In the lab, MgO (Fm-3m) shows a volume of 9.44 Å³/atom (diffraction). Within DFT-PBEsol, h-magnesium monoxide (initial structure: wurtzite) is found to have an atomic volume of 11.1 A^3/atom.